According to r2SCAN+rVV10, PaO(CO3)(OH) (P21) has a cell volume per atom of 10.2 Å3/atom.
At the r2SCAN+rVV10 level, vanadium(IV) oxide (P2₁/c, monoclinic) shows a cell volume per atom of 10.9 Å3/atom. In experiments on it, the volume is 9.84 Å³/atom (diffraction).